compound	space group	system	observed	theory	result
Fe1 Mn3 Si6	Pcc2	j: 0.5, double counting: fixed, bands: pbesol, kelvin: 600	-	PBEsol+DMFT at 600 K with J = 0.5 eV and a fixed double counting, paramagnetic	DMFT bandgap E<sub>g</sub> in the PM phase 0.0 eV; m*/m<sub>DFT</sub> from DMFT 1.90; DMFT Sommerfeld coefficient per mole of formula units 57.2 mJ/(mol K²); maximum single-axis long-lived local moment of the paramagnetic phase from DMFT 1.17 μ_B; largest single-axis instantaneous local moment from dynamical mean-field theory 2.03 μ_B
Co1 Mn1 O4	I4<sub>1</sub>md	-	-	r²SCAN	degree of spin polarisation of a current flowing in the best direction 0.00 %; max. AM spin splitting 0.00 eV; average AM spin splitting 0.000 eV; energy of the lowest non-altermagnetic order relative to the lowest altermagnetic order -6.6 meV per magnetic atom
RbCuCoO2	P21	-	-	r2SCAN+U	mean atomic volume 18.7 Å3/atom
Mg2 O4 Si1	P-3m1	(11-21) facet	-	r²SCAN	surface energy σ 1.45 J m⁻²
NiSb3O6	Pbam	-	-	r2SCAN+U+rVV10	D<sub>calc</sub> 5.55 g cm⁻³; energy above the convex hull of competing phases 42 meV per atom
Cr1 Mo1 Ti2	R-3m	-	-	r²SCAN	mean atomic volume 15.7 Å3/atom
rosiaite-type MnSb<sub>2</sub>O<sub>6</sub>	-	-	saturation moment per atom 0.5444 μB (powder, in a saturating field, 2.4 K, pulsed-field magnetisation up to 25 T)	r²SCAN	net magnetization 0.00 μB per atom
Al1 Fe2 Ir1 O6	Pnnm	-	-	r²SCAN	shear elastic modulus 78 GPa; Young's modulus E 207 GPa
Ir2Si3	C2/c	-	-	r²SCAN	heat of formation -0.58 eV atom⁻¹
O4 V3 Zn1	Pm-3m	-	-	HSE06	net magnetization 0.00 μB per atom
Ir2 Li6 O7	C2/m	-	-	r²SCAN	bulk elastic modulus 64 GPa
Be5 Se2 Te3	I-4m2	-	-	diffusion Monte Carlo on cohesion (with LDA's fixed nodes, against r2SCAN)	change in cohesive energy on going from DFT to diffusion QMC -0.10 eV atom⁻¹